DFT results

| crystal | symmetry | case | functional | result | expt. |
|---|---|---|---|---|---|
| NbW4Si3C8 | P3m1 | - | r2SCAN | E_f 0.26 eV/atom | - |
| ordered Mg0.25Hg0.25Zn0.5Te0.25Se0.75 | Cm | +3% biaxial strain in the (001) plane | PET-OMat-S (machine-learned potential) | V/N 28.2 A^3/atom | - |
| BiS2 | C2/m | +1.6% uniaxial strain along [001], other dimensions held | HSE06+D3(BJ) | computed Eg (direct) 1.982 eV | - |
| KAgC2N2 | R-3m | -1% uniaxial strain along [1-100] | PBEsol | a-axis length 4.152 Å; lattice parameter c 27.92 Å; density ρ 2.362 g/cm^3; average nearest-neighbor distance 1.587 Å; shortest Ag nearest-neighbour distance 2.007 Å; longest Ag bond length in the first coordination shell 2.007 Å | unstrained KAgC2N2 (trigonal (F5_10), P-31c): density = 2.364 g/cm³ |
| nickel telluride Ni3Te4 | C2/m | on the lattice of Sn3Te4 | vdW-DF2 | electronic density of states near the Fermi level (within about 0.2 eV) 1.129 states/eV per atom | - |
| PtNi2 | P-3m1 | - | EAM (force field) | V/N 12.0 A^3/atom | - |
| MgHg5SeTe5 | P3m1 | - | PBE0 | computed band gap Eg 0.81 eV | - |
| Ni5LiP | P4/mmm | - | PBEsol | net magnetization 0.07 μB per atom | - |
| zinc blende GaN | F-43m | - | GFN1-xTB (tight binding) | V/N 12.9 A^3/atom | GaN (P63mc): volume = 11.52 Å³/atom (diffraction) |
| hafnium tin sulfide HfSnS4 | C2/m | +1.5% biaxial strain in the (100) plane | r2SCAN+D3(BJ) | V/N 23.3 A^3/atom | - |
| cubic CdSe | F-43m | - | HSE12s | computed Eg (direct) 1.611 eV; harmonic average of the effective mass of holes over crystal directions 0.278 m_e | band gap = 1.7 eV (sphalerite, 300 K, direct); CdSe (P63mc): hole mass = 0.6 m_e |
| ordered Mg0.4Cd0.6S0.8Se0.2 | I-4m2 | on the lattice of Mg2Zn3S4Se | HSE06 | computed band gap Eg 3.21 eV | - |
| Cr4ZrSe8 | P-3m1 | - | PBEsol+DMFT | largest persistent d-electron local moment in the paramagnet 3.037 μ_B; max. instantaneous d moment 3.304 μ_B | - |
| Al3BNP3 | Cm | -2% biaxial strain in the (010) plane | PBEsol | computed Eg (direct) 0.373 eV | - |
| titanium molybdenum silicide Ti4MoSi3 | Cmmm | - | PET-OMAD-S (machine-learned potential) | lowest optical-branch frequency at the BZ center (negative for an imaginary mode) 90.91 cm-1 | - |
| corundum-type In2S3 | - | - | PBEsol | average electron effective mass 0.07 m_e | - |
| In2AlBAs4 | Amm2 | - | r2SCAN | V/N 23.0 A^3/atom | - |
| Ni2AuCuIn2 intermetallic | P-6m2 | - | PET-OMat-S (machine-learned potential) | V/N 16.1 A^3/atom | - |
| tantalum titanium bismuth phosphide TaTi3Bi2P2 | P3m1 | - | LDA | lowest optical-branch frequency at the BZ center (negative for an imaginary mode) 73.74 cm-1 | - |
| Sc2Bi2Sb2Te9 | Cm | - | HSE06+D3(BJ) | computed Eg (direct) 1.166 eV | - |
| ordered TiP0.25As0.25Sb0.5 | P2/m | - | PET-OMAD-S (machine-learned potential) | VRH shear modulus G 49.94 GPa; aggregate Young's modulus Y (VRH) 130.1 GPa; VRH Poisson's ratio 0.302; longitudinal sound velocity vl (polycrystalline) 5.357 km s⁻¹; speed of sound (shear waves, polycrystal) 2.852 km s⁻¹; Debye temperature ΘD from the average sound velocity 360.1 K | - |
| InGa5AsSb5 | P3m1 | on the lattice of InAl5AsSb5 | r2SCAN | average nearest-neighbor distance 2.636 Å; ⟨d⟩ from the Ga site to its 4 NNs 2.662 Å | - |
| niobium boride Nb3B4 | Immm | +0.8% biaxial strain in the (010) plane | PBEsol | electronic density of states near the Fermi level (within about 0.2 eV) 0.288 states/eV per atom; total energy per atom referenced to zero strain 2.293 meV atom⁻¹; mean in-plane normal stress in the tension-positive convention 4.608 GPa | - |
| Pt5CdSi | P4/mmm | - | r2SCAN+SOC | E_f -0.44 eV/atom | - |